DFT results

With PET-OMat-S (machine-learned potential), we obtain for ErS (P63/mmc, #194) an average volume per atom of 20.8 Å^3/atom. In experiments on ErS (Fm-3m), the volume is 20.15 Å³/atom (diffraction).
Calculations on Sc3YO6 (R3, #146) (under uniaxial strain of +2.4% in the [0001] direction) with SevenNet-0+D3(BJ) (machine-learned potential) yield an average volume per atom of 12.9 Å^3/atom.
Calculations on Sn2Pd3Ag3 (Pm, #6) with DFT (PBEsol) yield an average volume per atom of 16.8 Å^3/atom.
Calculations on Hg2SSe (P3m1, #156) with rev-vdW-DF2 yield an average volume per atom of 28.6 Å^3/atom.
Calculations on AgLi2Ge (R-3m, #166) (at 3 GPa) with PET-OMAD-S (machine-learned potential) yield an average volume per atom of 14.1 Å^3/atom. Experimentally, AgLi2Ge (R-3m) at ambient pressure has a volume of 15.20 Å³/atom (150 K, diffraction).
Calculations on Sn2BiAuO6 (Pmm2, #25) with MACE-MPA-0 (machine-learned potential) yield an average volume per atom of 14.6 Å^3/atom.
Calculations on BiInSrBaSe6 (F-43m, #216) with MACE-MPA-0 (machine-learned potential) yield an average volume per atom of 32.2 Å^3/atom.
With PET-OMat-S (machine-learned potential), we obtain for InBAsSb (R3m) an average volume per atom of 22.1 Å^3/atom.
With DFT-LDA, we obtain for Pb2SSe (P-1, #2) (P-1 atomic arrangement) an average volume per atom of 26.3 Å^3/atom.
With MEAM (force field), we obtain for Pd3Co5 (C2/m, #12) (under uniaxial strain of -3% in the [010] direction) an average volume per atom of 12.6 Å^3/atom.
With DFT (PBE), we obtain for BaSeO4 (F-43m, #216) an average volume per atom of 19.2 Å^3/atom. As measured, BaSeO4 (Pnma) has a volume of 15.65 Å³/atom (diffraction).
With PET-OMAD-S (machine-learned potential), we obtain for NbTaP2 (Imm2, #44) an average volume per atom of 15.5 Å^3/atom.
With CHGNet 0.3.0 (machine-learned potential), we obtain for Cs2SiF6 (Fm-3m) an average volume per atom of 20.4 Å^3/atom. In the lab, it shows a volume of 19.52 Å³/atom (diffraction).
Calculations on PdO2 (I41/amd, #141) with DFT (PBE) yield an average volume per atom of 12.9 Å^3/atom.
Calculations on ScSbSe3 (R3m, #160) with PBE+D3(BJ) yield an average volume per atom of 24.7 Å^3/atom.
With PET-OMat-S (machine-learned potential), we obtain for NiAu4 (Im-3m) an average volume per atom of 19.5 Å^3/atom.
Calculations on CuH4CoO4 (P-1, #2) (under uniaxial strain of -1.6% in the [100] direction) with rVV10 yield an average volume per atom of 8.2 Å^3/atom.
With DFT (PBEsol), we obtain for m-HfO2 an average volume per atom of 11.3 Å^3/atom. In the lab, it shows a volume of 11.53 Å³/atom (diffraction).
Calculations on 3R-CaSi2 (R-3m) (-1.2% biaxial strain in the (0001) plane) with DFT (PBEsol) yield an average volume per atom of 21.5 Å^3/atom. In experiments on unstrained CaSi2 (P-3m1), the volume is 22.25 Å³/atom (diffraction).
With PET-OMat-S (machine-learned potential), we obtain for pyrochlore Mo2Gd2O7 (under uniaxial strain of +0.5% in the [001] direction) an average volume per atom of 13.1 Å^3/atom.
With DFT-LDA, we obtain for stannite-type SnZnCu2S4 (under uniaxial strain of +1.6% in the [001] direction) an average volume per atom of 19.3 Å^3/atom. In the lab, unstrained SnZnCu2S4 (I-4) shows a volume of 20.02 Å³/atom (293 K, diffraction).
Calculations on Ge3STe2 (I4/mmm, #139) with DFT-LDA yield an average volume per atom of 23.3 Å^3/atom.
Calculations on orthorhombic tridymite (SiO2) (C2221, #20) ((001)-plane biaxial strain: +0.75%) with non-SCC DFTB (tight binding) yield an average volume per atom of 14.1 Å^3/atom. Experimentally, unstrained SiO2 (C2221) has a volume of 15.08 Å³/atom (diffraction).
With r2SCAN meta-GGA, we obtain for CdMgS2 (P3m1, #156) (under uniaxial strain of -0.5% in the [1-100] direction) an average volume per atom of 24.0 Å^3/atom.
With DFT (PBE), we obtain for TiO2-II (Pbcn) an average volume per atom of 10.5 Å^3/atom. As measured, TiO2 (P42/mnm) has a volume of 10.38 Å³/atom (diffraction).
Calculations on cubic spinel Rh2CuO4 ((001)-plane biaxial strain: +1%) with MACE-MPA-0 (machine-learned potential) yield an average volume per atom of 11.5 Å^3/atom. In the lab, unstrained Rh2CuO4 (I41/amd) shows a volume of 10.76 Å³/atom (295 K, diffraction).
Calculations on SnGe3Se4 (Pm, #6) (under uniaxial strain of -1.5% in the [010] direction) with DFT-LDA yield an average volume per atom of 22.3 Å^3/atom.
With PET-OMat-S (machine-learned potential), we obtain for BiGaCu2Se4 (I-4, #82) an average volume per atom of 25.4 Å^3/atom.
With r2SCAN meta-GGA, we obtain for AlB2-type HfB2 (P6/mmm) (+2.4% biaxial strain in the (0001) plane) an average volume per atom of 10.2 Å^3/atom. Measurements on unstrained HfB2 (P6/mmm) find a volume of 9.90 Å³/atom (diffraction).
With GFN1-xTB (tight binding), we obtain for NbW3S7Se (P3m1, #156) ((0001)-plane biaxial strain: +1%) an average volume per atom of 17.4 Å^3/atom.
Calculations on InSc2YN4 (R3m, #160) ((0001)-plane biaxial strain: -1.2%) with MACE-MPA-0+D3(BJ) (machine-learned potential) yield an average volume per atom of 12.2 Å^3/atom.
Calculations on MoSi2-type CuHf2 (I4/mmm, #139) ((001)-plane biaxial strain: +1.6%) with vdW-DF-C09 yield an average volume per atom of 18.3 Å^3/atom. Experiment gives unstrained CuHf2 (I4/mmm) a volume of 18.64 Å³/atom (diffraction).